Computed values

Within PBE+U, PbFeNb2O7 (Cmc21) is found to have a lattice constant a of 3.976 Å, a lattice constant b of 27.57 Å and a lattice constant c of 6.032 Å.
Within DFT (PBE), ZnFeNiO4 (Imma) is found to have a lattice constant a of 5.804 Å, a lattice constant b of 5.826 Å, a lattice constant c of 8.362 Å, a density of 5.730 g/cm³ and a mean distance to the nearest neighbour of 1.924 Å.
Within PBE+U, Na4FeB2O6 (Pnnm) is found to have a lattice constant a of 8.736 Å, a lattice constant b of 11.45 Å and a lattice constant c of 3.288 Å.
Within DFT (PBEsol), BaSrZr2O6 (Amm2) is found to have a lattice constant a of 8.318 Å, a lattice constant b of 5.884 Å, a lattice constant c of 5.898 Å, a density of 5.792 g/cm³, a mean distance to the nearest neighbour of 2.212 Å and a shortest distance from Zr to its first shell of neighbours of 2.056 Å.
Within DFT (PBEsol), B2PN (P-4m2) (-1.6% biaxial strain parallel to (001)) is found to have a lattice constant a of 2.840 Å, a lattice constant c of 4.165 Å, a density of 3.292 g/cm³, a mean distance to the nearest neighbour of 1.712 Å, a shortest distance from N to its first shell of neighbours of 1.656 Å and a longest distance from N to its first shell of neighbours of 1.656 Å.
Within DFT (PBE), Zn3Si2GeN6 (P31m) (+0.8% axial strain in the [11-20] direction) is found to have a lattice constant a of 5.403 Å, a lattice constant c of 5.290 Å, a density of 5.052 g/cm³, a mean distance to the nearest neighbour of 1.813 Å, a shortest distance from Ge to its first shell of neighbours of 1.785 Å and a longest distance from Ge to its first shell of neighbours of 1.785 Å.
Within DFT-LDA, TaNb3C2N2 (Cm) (-2% axial strain in the [010] direction) is found to have a lattice constant a of 10.80 Å, a lattice constant b of 3.535 Å, a lattice constant c of 6.398 Å, a density of 8.623 g/cm³, a mean distance to the nearest neighbour of 2.074 Å and a shortest distance from C to its first shell of neighbours of 2.098 Å.
Within r2SCAN meta-GGA, ZrTi3O8 (P2) (-0.8% axial strain in the [001] direction) is found to have a lattice constant a of 4.686 Å, a lattice constant b of 5.569 Å, a lattice constant c of 4.938 Å, a density of 4.676 g/cm³, a mean distance to the nearest neighbour of 1.888 Å and a shortest distance from O to its first shell of neighbours of 1.860 Å.
Fe3PtNi8 (Pmmm) (+1.5% biaxial strain parallel to (001)) was studied in DFT (PBEsol), where its lattice constant a equals 3.596 Å, its lattice constant b equals 3.598 Å, its lattice constant c equals 10.37 Å, its density equals 10.30 g/cm³, its mean distance to the nearest neighbour equals 2.472 Å and its shortest distance from Pt to its first shell of neighbours equals 2.543 Å.
In experiments on HfPdSi (Pnma), a = 6.57, b = 3.874, c = 7.565 Å (diffraction, on the paper's own axes). HfPdSi (Pnma) was studied in DFT (PBE), where its lattice constant a equals 6.594 Å, its lattice constant b equals 3.892 Å, its lattice constant c equals 7.603 Å, its density equals 10.65 g/cm³, its mean distance to the nearest neighbour equals 2.576 Å and its shortest distance from Hf to its first shell of neighbours equals 2.741 Å.
In experiments on TiAl (tetragonal P4/mmm), a = 2.826, c = 4.074 Å (phase in multiphase Dy-doped Ti-Al alloy, XRD Rietveld refinement). In experiments on TiAl (γ, L1_0, P4/mmm) at ambient pressure, the density is 3.837 g/cm³. Within DFT (PBEsol), γ-TiAl (P4/mmm) (at 9 GPa) is found to have a lattice constant a of 2.736 Å, a lattice constant c of 3.943 Å, a density of 4.210 g/cm³, a mean distance to the nearest neighbour of 2.736 Å, a shortest distance from Ti to its first shell of neighbours of 2.736 Å and a longest distance from Ti to its first shell of neighbours of 2.762 Å.
Cd4SSeTe2 (R3m) was studied in DFT (PBEsol), where its lattice constant a equals 4.404 Å, its lattice constant c equals 43.18 Å, its density equals 5.605 g/cm³ and its mean distance to the nearest neighbour equals 2.655 Å.
Within r2SCAN meta-GGA, NaTaS3 (R3m) (at 2 GPa) is found to have a lattice constant a of 6.748 Å, a lattice constant c of 8.474 Å, a density of 4.474 g/cm³ and a mean distance from the Na site to its 12 nearest neighbours of 3.416 Å.
Within DFT (PBEsol), In2B2P3As (Pmm2) (-1.5% biaxial strain in the (100) plane) is found to have a lattice constant a of 3.607 Å, a lattice constant b of 7.150 Å, a lattice constant c of 5.515 Å, a density of 4.893 g/cm³, a mean distance to the nearest neighbour of 2.156 Å and a shortest distance from In to its first shell of neighbours of 2.456 Å.
Experimentally, Na2FeO4 (Cmcm) has a = 5.675, b = 9.349, c = 7.16 Å (powder, diffraction cell quoted from ICSD 50478, on the paper's own axes). Within DFT (PBE), Na2FeO4 (Cmcm) (no spin) is found to have a lattice constant a of 5.862 Å, a lattice constant b of 9.319 Å, a lattice constant c of 7.213 Å, a density of 2.795 g/cm³ and a mean distance to the nearest neighbour of 1.862 Å.
Measurements on unstrained GeO2 (P42/mnm) find a = 4.395, c = 2.86 Å (X-ray diffraction). Measurements on unstrained GeO2 (tetragonal, P42/mnm) find a density of 6.24 g/cm³. argutite (GeO2) (+1% biaxial strain parallel to (001)) was studied in DFT (PBEsol), where its lattice constant a equals 4.470 Å, its lattice constant c equals 2.870 Å, its density equals 6.059 g/cm³, its mean distance to the nearest neighbour equals 1.883 Å, its shortest distance from Ge to its first shell of neighbours equals 1.883 Å and its longest distance from Ge to its first shell of neighbours equals 1.941 Å.